[r2SCAN+rVV10] LiIn5Se4S4 (space group F-43m): volume = 24 Å³/atom
[r2SCAN] MgRu2Sn (space group Fm-3m): volume = 16 Å³/atom
[PBEsol] NiHPO4·4H2O (space group P1): volume = 8 Å³/atom
[r2SCAN+rVV10] Li2CuN (space group Cmcm): volume = 10 Å³/atom
[r2SCAN] GdAsSe (space group P4/nmm): volume = 23 Å³/atom
[r2SCAN] Ni3Se4O10Cl2 (space group C2/m): volume = 14 Å³/atom
[r2SCAN] Th4U3Tc3 (space group P63mc): volume = 25 Å³/atom
[r2SCAN] PtKrF6 (space group P-1): volume = 18 Å³/atom
[r2SCAN] ScRh2Sb (space group I4/mmm): volume = 16 Å³/atom
[r2SCAN+rVV10] tetragonal CsAuI3 perovskite (space group I4/mmm): volume = 40 Å³/atom; vs measured: volume = 41.49 Å³/atom (297 K, diffraction)
[r2SCAN+U] MnV2O6 (space group I-42d): volume = 23 Å³/atom; vs measured: MnV2O6 (C2/m): volume = 11.39 Å³/atom (diffraction)
[r2SCAN] RbCuHfTe3 (space group Cmcm): volume = 31 Å³/atom
[PBE] NaYF4 (space group I41/amd): volume = 14 Å³/atom
[r2SCAN] LuRhZn (space group Pnma): volume = 18 Å³/atom
[r2SCAN+rVV10] V2MoO8 (space group P-3m1): volume = 13 Å³/atom; vs measured: V2MoO8 (Cmm2): volume = 13.18 Å³/atom (diffraction)
[r2SCAN+rVV10] C5H2NBrCl4 (space group P1): volume = 18 Å³/atom